Calculated properties

[HSE06] tetragonal At6 Rb2 Te1 [No. 87], (101) surface plane, thickness t = 6.7 Å: E_vac − E_VBM = 6.1 eV
[PBEsol] CaY2As2 [P4/mbm], (101) surface, 10.5 Å film: near-Fermi-level density of states (DOS, window half-width ≈ 0.2 eV) = 0.564 states/eV per atom
[PBEsol] orthorhombic ordered Si₀.₅Ge₀.₅ [No. 59], gallium-for-silicon substitution, substituted fraction x = 1/16: energy of substitution = 0.2 eV
[LDA] trigonal Al5 Ga1 N3 P3 [No. 156], tin-for-phosphorus substitution (next to 4 Al), substituted fraction x = 1/12 (remark: doubtful): total magnetization of the cell = 0.001 Bohr magnetons, largest atomic spin magnetic moment = 0.000 Bohr magnetons
[r2SCAN] tetragonal Ag1 La2 Sr1 [No. 99], yttrium-for-strontium substitution, substituted fraction x = 1/8: near-Fermi-level density of states (DOS, window half-width ≈ 0.4 eV) = 1.164 states/eV per atom
[r2SCAN] MoNi2Si3 [R3m], Sb substituting for Si (site 2 of 3), 1 in 12: cell length a = 3.787 Å, unit-cell edge length c = 20.42 Å, average of the 4 shortest interatomic distances from the doping site = 2.443 Å, volumetric strain based on volume per atom = 3.500 %
[HSE06] monoclinic S5 Se1 Zn6 [No. 5], (100) surface plane, thickness t = 17.2 Å: electron affinity (EA) = 3.4 eV
[HSE06] rhombohedral cadmium sulphide (CdS) [No. 160], (112̄0) surface plane, thickness t = 8.2 Å: E_vac − E_VBM = 6.7 eV [experimental value: CdS (P63mc): ionisation energy = 7.26 eV (photoemission)]
[HSE06] orthorhombic Nb1 Sb1 Zr1 [No. 62], (100) surface plane, thickness t = 11.0 Å (remark: doubtful: it includes the strain energy of another functional's geometry): specific surface energy = 2.3 J m-2
[MACE-MPA-0 (machine-learned potential)] CuH3NCl [I213], neutral N vacancy, 48-atom cell, from the pure elements: defect formation enthalpy ΔHf = 3.7 eV
[r²SCAN+D3(BJ)] tetragonal Br5 Cs2 F1 Re1 [No. 107], (100) surface plane, thickness t = 14.9 Å (remark: not the ground state): specific surface energy = 0.2 J m-2
[LDA] Mn1 Se4 Sn1, neutral selenium-on-tin antisite defect in a sheet, supercell size: 36 atoms: vacuum work function = 5.6 eV
[r2SCAN] hexagonal In2 Pt3 [No. 194], beryllium-for-platinum substitution, substituted fraction x = 1/24: cell length a = 5.610 Å, unit-cell edge length c = 13.93 Å, average of the 11 shortest interatomic distances from the doping site = 2.867 Å, volumetric strain based on volume per atom = 0.618 %
[HSE06] TaNb14Sb [P4/mmm]: near-Fermi-level density of states (DOS, window half-width ≈ 0.4 eV) = 0.897 states/eV per atom
[HSE06] Na2ZrGe2O7 [P-1], F substituting for O (site 4 of 7), 1 in 14: calculated largest Eg near the Fermi energy = 2.351 eV, calculated ε(lowest unoccupied) − ε(highest occupied) = 1.971 eV, total magnetization of the cell = 1 Bohr magnetons
[HSE06] wolframite-type scandium tantalate, niobium-for-scandium substitution, substituted fraction x = 1/4: calculated largest Eg near the Fermi energy = 3.561 eV, calculated ε(lowest unoccupied) − ε(highest occupied) = 1.496 eV, total magnetization of the cell = 2 Bohr magnetons